| Compound | Symmetry | System | Method | Average volume per atom [A^3/atom] | experiment |
|---|---|---|---|---|---|
| hexagonal MnBC | P-6m2 | - | GGA-PBE | 8.2 | - |
| MgAgZn2 | Fm-3m | at 12 GPa | PBE+D3(BJ) | 14.3 | - |
| tetragonal Nb2Zr3C5 | I4/mmm | - | GGA-PBE | 12.3 | - |
| tetragonal SnPbO2 | P4mm | uniaxial strain ∥ [001]: +2% | SevenNet-l3i5+D3(BJ) (machine-learned potential) | 18.9 | - |
| tetragonal SnZrS4 | P-4m2 | - | DFT-LDA | 20.8 | - |
| orthorhombic InZn8Y2Li | Pmmm | - | PET-MAD-S 1.6 (machine-learned potential) | 18.0 | - |
| B1 titanium carbide | - | at 4 GPa | DFT-LDA | 9.5 | TiC (Fm-3m) at ambient pressure: volume 10.13 Å³/atom (diffraction) |
| orthorhombic PdPtCoMn | Pmm2 | uniaxial strain ∥ [100]: -1.5% | PET-OMat-S (machine-learned potential) | 14.0 | - |
| cubic InPdK | F-43m | at 1.5 GPa | GGA-PBE | 27.7 | - |
| TaNbWC3 | P3m1 | -2.25% uniaxial strain along [0001] | GGA-PBEsol | 10.6 | - |
| cubic lithium (Li) | Im-3m | - | AM05 | 20.6 | volume 21.05 Å³/atom (20 K, diffraction) |
| tetragonal Ga2MnLa | P4/mmm | - | MACE-MPA-0 (machine-learned potential) | 20.2 | - |
| InGaAs2 | P3m1 | +0.8% biaxial strain in the (0001) plane | r²SCAN | 25.9 | - |
| monoclinic SnTi2Pb3O9 | Pm | uniaxial strain ∥ [010]: +1.6% | MACE-MPA-0 (machine-learned potential) | 14.8 | - |
| monoclinic HfZrSiO6 | P2 | uniaxial strain ∥ [010]: +1.5% | GGA-PBEsol | 20.7 | - |
| tetragonal NbTaK2O6 | P4mm | biaxial ε∥ = +0.8%, (001) plane | PET-MAD-S 1.6+D3(BJ) (machine-learned potential) | 12.9 | - |
| tetragonal palladium sulfide (PdS) | P4_2/mmc | - | GGA-PBE | 19.5 | PdS (P42/m): volume 17.08 Å³/atom (diffraction) |
| rhombohedral silicon carbide (SiC) | R-3m | - | MEAM (force field) | 9.8 | SiC (27-layer polytype, R3m): volume 10.34 Å³/atom (diffraction) |
| rock-salt barium telluride | Fm-3m | - | PET-OMat-S (machine-learned potential) | 44.6 | volume 42.62 Å³/atom (diffraction) |
| AsP | Cmc21 | - | DFT-LDA | 19.3 | - |
| tetragonal SnZrPb2O6 | P4mm | biaxial ε∥ = +1%, (110) plane | PET-MAD-S 1.6 (machine-learned potential) | 14.4 | - |
| hexagonal potassium carbonate | - | uniaxial strain ∥ [0001]: +3% | r²SCAN | 16.5 | unstrained K2CO3 (P21/c): volume 15.71 Å³/atom (diffraction) |
| AgLuS2 | R-3m | - | PET-MAD-S 1.6 (machine-learned potential) | 20.7 | - |
| cubic perovskite lead zirconate | - | - | r²SCAN | 14.3 | PbZrO3 (Pbam): volume 14.25 Å³/atom (300 K, diffraction) |